DFT results

With r²SCAN+rVV10, we obtain for Mg2RhAgSb2 [I-42d, no. 122] a mean atomic volume of 21 A^3/atom.
With DFT (r2SCAN), we obtain for Th3ZrO8 [Pm-3m, no. 221] a mean atomic volume of 14 A^3/atom.
Calculations on Sr5Ga2Ge [I4/mcm, no. 140] with DFT (r2SCAN) yield a mean atomic volume of 34 A^3/atom.
Calculations on Li7Ba6Cu3MgGe4Si2S24 [P1, no. 1] with DFT (r2SCAN) yield a mean atomic volume of 23 A^3/atom.
With DFT (r2SCAN), we obtain for Hf2Zn2N [P-3m1, no. 164] a mean atomic volume of 15 A^3/atom.
Calculations on CaTiF5 [C2/c, no. 15] with r²SCAN+U+rVV10 yield a mean atomic volume of 15 A^3/atom. Measurements on it find a volume of 14.94 Å³/atom (293 K, diffraction).
With DFT (r2SCAN), we obtain for hcp Tl a mean atomic volume of 30 A^3/atom. Experiment gives it a volume of 28.04 Å³/atom (5 K, diffraction).
With r²SCAN+rVV10, we obtain for CdTe2 [Pnnm, no. 58] a mean atomic volume of 32 A^3/atom.